Calculated properties

PET-OMat-S (machine-learned potential) run on zinc [Fmmm] (remark: doubtful: it relaxed to a cell whose proportions differ from the given one's by over 8%) finished: mean atomic volume = 15.4 A^3/atom; vs measured: Zn (P63/mmc): volume = 15.21 Å³/atom (diffraction)